Computed values

r2SCAN predicts that GaRhZn<sub>2</sub>(11-20) surface (P6<sub>3</sub>/mmc) (slab thickness = 10.4 Å) has an average nearest-neighbor distance of 2.487 angstrom, a vertical distance between the film's topmost and bottommost nuclei of 8.585 angstrom and a shortest interatomic distance of 2.359 angstrom. r2SCAN gives the (100) surface of MoIr2Co (I4/mmm) (5.7 Å film) a net magnetic moment μ of 0.57 μB per atom. PBEsol predicts that AsRu<sub>5</sub>Ta<sub>2</sub> (Pbam) has a V/N of 14.4 Å³/atom. HSE06 predicts that a thin film exposing the (100) face of AuCu<sub>2</sub>Zn (≈8 Å thick, Au → Pd substitution at the outermost Au sites) (remark: doubtful) has a DOS near E<sub>F</sub> (about ±0.2 eV) of 0.328 states/eV per atom. LDA gives N substituting for O (4-fold site) in NaBiZr2O6 (R3) (1 in 18) (remark: doubtful: it includes the strain energy of another functional's geometry) a ΔE<sub>sub</sub> of 5.49 eV. vdW-DF-cx gives AlLaO<sub>6</sub>ScY (R3) (remark: doubtful) a CBM effective mass of 0.99 m₀. PBEsol gives O<sub>5</sub>SSr<sub>2</sub> (C2) a formation enthalpy of -1.72 eV per atom. r²SCAN+D4 predicts that a neutral native Mg interstitial (Mg<sub>i</sub>) in AuMg<sub>2</sub> (Pnma) (24-atom host supercell, Mg-rich regime) (remark: doubtful: it includes the strain energy of another functional's geometry) has a formation energy of 1.45 eV. PBEsol gives Cr<sub>2</sub>ILiO<sub>6</sub> (R3) a formation enthalpy of -1.48 eV per atom. v2-sregTM predicts that AgAlAu<sub>14</sub> (P4/mmm) has a DOS near E<sub>F</sub> (about ±0.4 eV) of 0.298 states/eV per atom. HSE12 predicts that Cu<sub>2</sub>GeHgSe<sub>2</sub>Te<sub>2</sub>(110) surface (Fmm2) (slab thickness = 11.9 Å) (remark: doubtful: it includes the strain energy of another functional's geometry) has a specific surface energy of 0.49 J m⁻². HSE06 predicts that Ca replacing K (CaK) in KLaO<sub>2</sub> (P6<sub>3</sub>/mmc) (1 of 8 replaced) has a computed width of the largest electronic gap close to E<sub>F</sub> of 4.903 eV and a computed ε(lowest unoccupied) − ε(highest occupied) of 0.000 eV. r2SCAN predicts that NiRuSi<sub>2</sub>Ta<sub>2</sub>(11-20) surface (R3m) (slab thickness = 8.1 Å) has a conduction band minimum below the vacuum level of 4.34 eV. BEEF-vdW gives Al<sub>2</sub>InZn<sub>2</sub>(100) surface (I4/mmm) (slab thickness = 5.9 Å) a work function φ of 4.43 eV. PBEsol+DMFT gives CoIr(11-20) surface (P-6m2) (slab thickness = 7.9 Å) a computed electronic band gap of 0.00 eV. r²SCAN+SOC predicts that Ge<sub>3</sub>Y<sub>2</sub>(001) surface (Immm) (slab thickness = 8.3 Å) has a specific surface energy of 1.82 J m⁻². LDA predicts that an ultrathin sheet of AlAsSSi (P3m1) (thickness 1 layer) (remark: doubtful: it includes the strain energy of another functional's geometry) has a formation enthalpy of -0.47 eV per atom. r2SCAN predicts that Sb replacing Ti (SbTi) in Al<sub>2</sub>Ti (Cmmm) (1 of 12 replaced) has a length of lattice vector a of 3.950 angstrom, a b lattice parameter of 12.17 angstrom, a unit cell dimension c of 4.003 angstrom, an average of the 12 shortest interatomic distances from the doping site of 2.886 angstrom and a change in cell volume per atom of 2.000 %. PBEsol predicts that a neutral Cu-site vacancy (VCu) (6-fold site) in Cu<sub>7</sub>Y<sub>3</sub>Zn<sub>2</sub> (C2/m) (36-atom supercell, elemental reference states) has a formation energy of 1.66 eV. PBEsol+D3(BJ) gives a neutral Rb-site vacancy (VRb) in NaORb (P4/nmm) (24-site supercell) a computed width of the largest electronic gap close to E<sub>F</sub> of 2.198 eV and a computed ε(lowest unoccupied) − ε(highest occupied) of 0.000 eV. PBEsol gives Ga<sub>2</sub>InSn(100) surface (P4/nmm) (slab thickness = 4.9 Å) a computed electronic band gap of 0.00 eV. SevenNet-0 (machine-learned potential) gives a neutral S vacancy in Y2Tl2SSe3 (P3m1) (32-atom cell, from the pure elements) a formation energy of 2.90 eV. r²SCAN+rVV10 gives a neutral interstitial Cu atom (Cu<sub>i</sub>) in S<sub>5</sub>Te<sub>3</sub>V<sub>2</sub>W<sub>2</sub> (P3m1) (36-atom supercell, elemental reference states) (remark: doubtful: it includes the strain energy of another functional's geometry) a formation energy of -0.43 eV. r²SCAN+rVV10 gives CrIr<sub>2</sub>(001) surface (Cmcm) (slab thickness = 4.2 Å) a work function φ of 5.22 eV. PBEsol gives the (010) surface of MgCd4Se5 (Cm) (6.4 Å film) an IP of 5.72 eV. r²SCAN+SOC predicts that a neutral Cu-on-Pd antisite defect (CuPd) (site 3 of 3) in CaCu<sub>6</sub>Pd<sub>6</sub> (C2/m) (26-atom supercell, elemental reference states) (remark: doubtful: it includes the strain energy of another functional's geometry) has a formation energy of 0.48 eV. HSE06+D3 gives an ultrathin sheet of Ag<sub>2</sub>I<sub>6</sub>Te (P-31m) (2L) a computed electronic band gap of 2.31 eV. PBEsol predicts that Rh<sub>5</sub>Sn (Cmmm) has a lowest optical-branch frequency at the BZ center (negative for an imaginary mode) of 120.0 cm-1. r²SCAN+D4 predicts that Ca<sub>3</sub>OSi (Imma) has a computed width of the largest electronic gap close to E<sub>F</sub> of 0.279 eV and a computed ε(lowest unoccupied) − ε(highest occupied) of 0.279 eV. When Ca3OSi (Imma) is measured, the band gap is 0.87 eV (powder, diffuse reflectance). PBEsol+DMFT gives Cr3Si-type trimolybdenum silicide a largest persistent d-electron local moment in the paramagnet of 0.033 μ_B and a maximum instantaneous local moment of a d shell of 1.739 μ_B. PBEsol gives Ti3MoCo2 (P4/mmm) a V/N of 13.5 Å³/atom. LDA gives HfB12 (Fm-3m) a DOS near E<sub>F</sub> (about ±0.4 eV) of 0.100 states/eV per atom.